Computed values

GdBi₇MnGe₇Te₂₀ (space group Cm, monoclinic) was studied in HSE06, where its computed Eg equals 1.21 eV.
Within r2SCAN+rVV10, the SrAg₂GeS₄ (101̄0) surface (space group P3₂21, trigonal) is found to have an ionization potential (IP) of 4.64 eV.
Within r²SCAN, the KInTe₂ (110) surface (space group I4/mcm, tetragonal) is found to have a surface formation energy of 0.20 J/m2.
Within r2SCAN+rVV10, MgTi₂O₂(AsO₄)₂ (space group P2₁/c, monoclinic) is found to have an average volume per atom of 12.3 Å3/atom.
Within r²SCAN, MnFeCo3Si (space group P3m1) is found to have a total magnetic moment per atom of 1.67 μB/atom.
Within r²SCAN, La₂WO₆ (space group C2/c, monoclinic) is found to have an E_form of -3.28 eV per atom. When La2WO6 (phase not stated) is measured, the formation enthalpy is -2807 kJ/mol.
Within DD-r2SCANH with spin-orbit coupling, Hg₂Ta₂O₇ (space group Fd3̄m, cubic) is found to have a computed Eg of 2.27 eV. Experiment gives it a band gap of 1.8 eV.
Ca3Mo2O7 (space group Cmc21) was studied in r²SCAN, where its average volume per atom equals 12.6 Å3/atom.
Within r²SCAN, Sr₅Ga₆O₁₄ (space group Cmc2₁, orthorhombic) is found to have a bulk modulus B0 of 89 GPa.
Within r2SCAN+rVV10, Na₂NiPt₂Si₃ (space group P3m1, trigonal) is found to have a rigidity modulus of 12 GPa and an E of 34 GPa.
Mn3Si (space group I4/mmm) was studied in r2SCANh, where its computed Eg equals 0.00 eV. Experimentally, Mn3Si (Fm-3m) has a band gap of 0 eV (metallic, no gap).
Within HSE06, silicon carbide (space group P3̄m1, trigonal) is found to have a computed Eg of 1.11 eV. Measurements on SiC (4H, P63mc) find a band gap of 3.3 eV (approximate).
Li₃CuMo₂O₈ (space group R3, rhombohedral) was studied in r2SCAN+U, where its computed Eg^dir equals 1.91 eV.
CuP₁₅ (space group P2₁/c, monoclinic) (spin-unpolarized) was studied in r²SCAN, where its E_form equals -0.05 eV per atom.
N-niobium(V) oxide was studied in DD-RSH-CAM with spin-orbit coupling, where its computed Eg equals 3.83 eV. Experimentally, Nb2O5 (Pbam) has a band gap of 3.35 eV (powder, diffuse reflectance).
Within r²SCAN, Al2Ti7O15 (space group C2/m) is found to have a bulk modulus B0 of 215 GPa.
Within r²SCAN, SrPdSe (space group F4̄3m, cubic) is found to have a mass per unit volume of 6.20 g/cm³, an energy above the convex hull of competing phases of 443 meV atom⁻¹ and an energy of cohesion of 3.95 eV per atom.
InAl₄Sb₄As (space group R3m, rhombohedral) was studied in r2SCAN+rVV10, where its rigidity modulus equals 31 GPa and its E equals 80 GPa.
SrSc2O4 (space group Cmcm) was studied in r²SCAN, where its STH binding energy equals 0.64 eV and its STH level depth equals 1.75 eV.
the NaCoGa₆ (103) surface (space group P4/mmm, tetragonal) (spin-unpolarized) was studied in r²SCAN, where its surface formation energy equals 0.84 J/m2.
Within r2SCAN+rVV10, the Mg₃HgSe₄ (001) surface (space group I4̄2m, tetragonal) is found to have a surface formation energy of 0.62 J/m2.
Sc₈B₈N₃Cl (space group P3̄m1, trigonal) was studied in r²SCAN, where its E_form equals -1.35 eV per atom.
the bismuth tungstate (131) surface (space group Aea2, orthorhombic) was studied in r²SCAN, where its surface formation energy equals 0.61 J/m2.
Within r²SCAN, Ca₃Zn₃Sb₄ (space group I4̄3d, cubic) is found to have a total magnetic moment per atom of 0.00 μB/atom.